compound, symmetry, case, measured, functional, remark, result
Ga4InSb5, "Imm2, No. 44", -, -, GGA-PBEsol, without LO-TO splitting, ω_max(Γ) 215 cm^-1
InAl2Bi3, Imm2, -, -, PET-OMat-S (machine-learned potential), without LO-TO splitting, ω_max(Γ) 263 cm^-1
CSi3, "P-6m2, No. 187", -, -, r²SCAN, -, density of states N(E) averaged over approximately E_F ± 0.2 eV 0.130 states/eV per atom
Mo3Ni2, "C2/m, No. 12", on the lattice of Fe3Ni2, -, GGA-PBEsol, without LO-TO splitting, ω_max(Γ) 403 cm^-1
SrYAuS3, "Cmcm, No. 63", -, -, GGA-PBEsol, -, lowest optical phonon frequency at Γ (imaginary shown as negative) 24.86 cm^-1
YCuSSe, "P3m1, No. 156", -, -, LDA, doubtful: it includes the strain energy of another functional's geometry, E_f -1.38 eV per atom
CsSrInCl6, "P312, No. 149", -, -, r2SCAN+D3(BJ), -, ε_∞ (isotropic average) 2.425; long-wavelength refractive index n_∞ averaged over polarisation directions 1.557; optical anisotropy Δn (n_e − n_o) -0.052
CaCuBiTe3, "P21/m, No. 11", -, -, GGA-PBEsol, -, bulk modulus K 37 GPa
Ag2Te (disilver telluride), "P212121, No. 19", -, Ag2Te (P21/c): band gap 0.06 eV (bulk), optB86b-vdW, -, calculated band-gap energy 0.00 eV
Pb3Ge2Sn, "Imm2, No. 44", -, -, r2SCAN+SOC, -, calculated band-gap energy 0.00 eV
LaLuY2O6, "Pm, No. 6", -, -, GGA-PBEsol, -, Voigt–Reuss–Hill shear modulus 43.12 GPa; Hill-averaged Young's modulus 117.4 GPa; frequency of the highest optical mode at Γ in the computed cell 575.7 cm^-1; enthalpy of mixing ΔH_mix from the P2/m end members LaYO3 and LuYO3 2.791 meV per atom; Poisson's ratio from the Hill-averaged bulk and shear moduli 0.361; longitudinal sound velocity v_l (polycrystalline) 5.287 km/s
beta-strontium carbodiimide, -, at 4 GPa, -, TPSS, -, calculated band-gap energy 3.74 eV
ScGe (scandium monogermanide), "Cmcm, No. 63", +0.8% biaxial strain in the (001) plane, "ScGe (Cmcm): a = 4.007, b = 10.06, c = 3.762 Å (powder, diffraction, on the paper's own axes)", r²SCAN, -, cell length a 4.040 Å; b lattice parameter 10.17 Å; cell length c 3.754 Å; crystal density 5.065 g/cc; average nearest-neighbor distance 2.700 Å; shortest center-to-vertex distance in the Sc coordination polyhedron 2.784 Å
Sc2ZrMg, Pmmm, -, -, MS-B86bl, -, cell volume per atom 24.2 A^3/atom
FrScO2, "P63/mmc, No. 194", -, -, SG4, -, calculated minimum vertical band gap 2.723 eV
TlBiTe2 (thallium bismuth ditelluride), "R3m, No. 160", -, -, r²SCAN, without LO-TO splitting, ω_max(Γ) 118 cm^-1
WCr2O8, "P-3m1, No. 164", -, -, rVV10, -, density of states N(E) averaged over approximately E_F ± 0.4 eV 0.337 states/eV per atom
Li3NbS3Te, "R3m, No. 160", "+2% biaxial strain in the (0001) plane, other dimensions held", -, DSH, -, calculated minimum vertical band gap 4.691 eV
Li3VSe2Te2, "Cmm2, No. 35", -, -, GGA-PBEsol, -, bulk modulus K 9 GPa
ScNbMoGa, "P4mm, No. 99", -, -, r2SCAN-L, -, cell volume per atom 17.6 A^3/atom
Hf4AsN2S, P-6m2, -, -, r²SCAN, -, ρ(300 K) 37.6 μΩ·cm
Ca2AuSb, "Fm-3m, No. 225", -, -, revM11, -, calculated minimum vertical band gap 3.675 eV
V4NbSi4, "I4/m, No. 87", -, -, PET-OMat-S (machine-learned potential), -, E_f -0.12 eV per atom
NiIn2, "I4/mcm, No. 140", -, -, r²SCAN, -, cell volume per atom 18.6 A^3/atom
NiAuCu2, R3m, -, -, GGA-PBEsol, doubtful, net magnetic moment μ 0.08 μB per atom
AgIn2AsS2, "I-4m2, No. 119", -, -, SevenNet-0 (machine-learned potential), -, Voigt–Reuss–Hill shear modulus 12.51 GPa; Hill-averaged Young's modulus 34.41 GPa; second-order elastic constant C11 71.06 GPa; second-order elastic constant C12 27.87 GPa; second-order elastic constant C13 38.16 GPa; second-order elastic constant C33 62.88 GPa
Mg3ZnO4, "P3m1, No. 156", -0.75% biaxial strain in the (0001) plane, -, HSE06+BSE, -, binding energy E_b of the lowest-energy direct exciton 0.666 eV; lowest bright exciton energy 3.193 eV; 589 nm refractive index with excitonic contributions included 1.862
ZrGaAl2, "I4/mmm, No. 139", at 15 GPa, -, MACE-MPA-0 (machine-learned potential), without LO-TO splitting, ω_max(Γ) 360 cm^-1
Ta2Si (ditantalum silicide), "P-3m1, No. 164", -3% biaxial strain in the (10-10) plane, "unstrained Ta2Si (I4/mcm): band gap 0 eV (metallic, no gap)", GGA-PBEsol, -, calculated band-gap energy 0.00 eV
In2Al2PSb3, "R3m, No. 160", "-3% biaxial strain in the (0001) plane, other dimensions held", -, PET-OMat-S (machine-learned potential), -, E_strain 19.23 meV per atom; mean in-plane stress (negative in compression) -3.551 GPa
Al5Sb2As3, "Cm, No. 8", -, -, r²SCAN, doubtful, m_h* (harmonic average over directions) 0.255 m_e
MgTiO3, Cmcm, -, "MgTiO3 (R-3): formation enthalpy -1570 kJ/mol (298 K, Kubaschewski's thermochemical tables)", HSE, -, E_f -2.96 eV per atom